Simulation summary

Task: estimate the rev-vdW-DF2 result for SnTe2 (P-3m1).
Answer: volume per atom 31 Å³/atom

Experiment gives unstrained NbB (Cmcm) a volume of 11.39 Å³/atom (diffraction).
Q: What does r²SCAN give for CrB-type NbB (Cmcm) (+0.75% biaxial strain in the (001) plane)?
A: The volume per atom is 12 Å³/atom.